{"formula": "Nb3VSe4Te4", "sg": "P3m1", "case": "+1% (10-10) biaxial strain", "xc": "PBE+D3(BJ)", "average volume per atom [Å3/atom]": 23}
{"formula": "Al2AsPO8", "sg": "P222", "xc": "SevenNet-0+D3(BJ) (machine-learned potential)", "average volume per atom [Å3/atom]": 14}
{"formula": "Ni3Fe", "sg": "R-3m", "case": "-2% uniaxial strain along [11-20]", "experiment": "unstrained Ni3Fe (Pm-3m): volume = 11.14 Å³/atom (diffraction)", "xc": "EAM (force field)", "average volume per atom [Å3/atom]": 11}
{"formula": "dimolybdenum carbide (Mo2C)", "sg": "Pbcn", "xc": "PBEsol", "average volume per atom [Å3/atom]": 12}
{"formula": "Sn4S5Se3", "sg": "Cm", "case": "[010] axis strained uniaxially by -1.5%", "xc": "PET-OMAD-S+D3(BJ) (machine-learned potential)", "average volume per atom [Å3/atom]": 22}
{"formula": "Bi2Te2S", "sg": "R-3m", "case": "+1.2% (0001) biaxial strain", "experiment": "unstrained Bi2Te2S (R-3m): volume = 32.29 Å³/atom (diffraction)", "xc": "PBEsol+D3(BJ)", "average volume per atom [Å3/atom]": 30}
{"formula": "delafossite copper indium oxide", "sg": "R-3m", "case": "+1% (10-10) biaxial strain", "experiment": "unstrained CuInO2 (R-3m): volume = 13.60 Å³/atom (diffraction)", "xc": "PBEsol", "average volume per atom [Å3/atom]": 14}
{"formula": "cubic LaAlO3", "sg": "Pm-3m", "case": "-1% uniaxial strain along [001]", "experiment": "unstrained LaAlO3 (Pm-3m): volume = 11.11 Å³/atom (diffraction)", "xc": "MS2", "average volume per atom [Å3/atom]": 11}
{"formula": "Sn4S2TeSe", "sg": "Pm", "case": "+2.4% (001) biaxial strain", "xc": "rVV10", "average volume per atom [Å3/atom]": 30}
{"formula": "Ba2TiSnO6", "sg": "P4/mmm", "case": "[001] axis strained uniaxially by -1.2%", "xc": "LDA+U", "average volume per atom [Å3/atom]": 13}
{"formula": "W4SeTe7", "sg": "P3m1", "xc": "rev-vdW-DF2", "average volume per atom [Å3/atom]": 25}
{"formula": "niobium pentoxide (Nb2O5)", "sg": "I4/mmm", "case": "pressurized to 2 GPa", "experiment": "Nb2O5 (C2/c) at ambient pressure: volume = 11.91 Å³/atom (diffraction)", "xc": "PBE", "average volume per atom [Å3/atom]": 19}
{"formula": "HfNbTi2O8", "sg": "Cm", "case": "-0.75% (001) biaxial strain", "xc": "SevenNet-l3i5 (machine-learned potential)", "average volume per atom [Å3/atom]": 13}
{"formula": "GaScN2", "sg": "P-4m2", "xc": "PET-OMAD-S (machine-learned potential)", "average volume per atom [Å3/atom]": 13}
{"formula": "HfTiO4", "sg": "P21/m", "case": "at 6 GPa", "xc": "PBE", "average volume per atom [Å3/atom]": 11}
{"formula": "WCrB8", "sg": "C2/m", "xc": "PBE", "average volume per atom [Å3/atom]": 8}
{"formula": "Al4As3PO16", "sg": "I-4", "case": "[001] axis strained uniaxially by -3%", "xc": "PET-MAD-S 1.6 (machine-learned potential)", "average volume per atom [Å3/atom]": 16}
{"formula": "InAlGe", "sg": "P63/mmc", "xc": "SevenNet-l3i5 (machine-learned potential)", "average volume per atom [Å3/atom]": 24}
{"formula": "antimony pentoxide (Sb2O5)", "sg": "P21/c", "experiment": "Sb2O5 (C2/c): volume = 11.37 Å³/atom (diffraction)", "xc": "r2SCAN", "average volume per atom [Å3/atom]": 11}
{"formula": "ScInN2", "sg": "R-3m", "xc": "PET-OMat-S+D3(BJ) (machine-learned potential)", "average volume per atom [Å3/atom]": 12}
{"formula": "MoAg", "sg": "R-3m", "xc": "EAM (force field)", "average volume per atom [Å3/atom]": 17}
{"formula": "KSbN2O8", "sg": "R-3", "case": "+1.5% biaxial strain in the (0001) plane", "xc": "PET-OMat-S (machine-learned potential)", "average volume per atom [Å3/atom]": 12}
{"formula": "TaSbV2O10", "sg": "P4", "case": "+0.8% (001) biaxial strain", "xc": "PET-OMat-S+D3(BJ) (machine-learned potential)", "average volume per atom [Å3/atom]": 13}
{"formula": "Na2CuF4", "sg": "P21/c", "experiment": "volume = 12.26 Å³/atom (diffraction)", "xc": "PET-OMat-S (machine-learned potential)", "average volume per atom [Å3/atom]": 13}
{"formula": "sodium hexachlorostannate (Na2SnCl6)", "sg": "Fm-3m", "xc": "PBEsol", "average volume per atom [Å3/atom]": 26}
{"formula": "MnPtTe2", "sg": "Pmma", "xc": "PBEsol", "average volume per atom [Å3/atom]": 21}
{"formula": "rock-salt InN", "sg": "Fm-3m", "experiment": "InN (P63mc): volume = 15.39 Å³/atom (diffraction)", "xc": "LDA", "average volume per atom [Å3/atom]": 12}
{"formula": "KLaTi2O6", "sg": "P4/mmm", "case": "[100] axis strained uniaxially by -1.5%", "xc": "LDA", "average volume per atom [Å3/atom]": 11}
{"formula": "SnSi2", "sg": "Imm2", "xc": "r2SCAN", "average volume per atom [Å3/atom]": 25}
{"formula": "Mg6LuHf", "sg": "P-6m2", "xc": "PBEsol", "average volume per atom [Å3/atom]": 22}
{"formula": "Mg2AsBr", "sg": "R-3m", "xc": "MACE-MPA-0 (machine-learned potential)", "average volume per atom [Å3/atom]": 23}
{"formula": "Ba2LuTaO6", "sg": "Fm-3m", "xc": "PET-OMAD-S+D3(BJ) (machine-learned potential)", "average volume per atom [Å3/atom]": 14}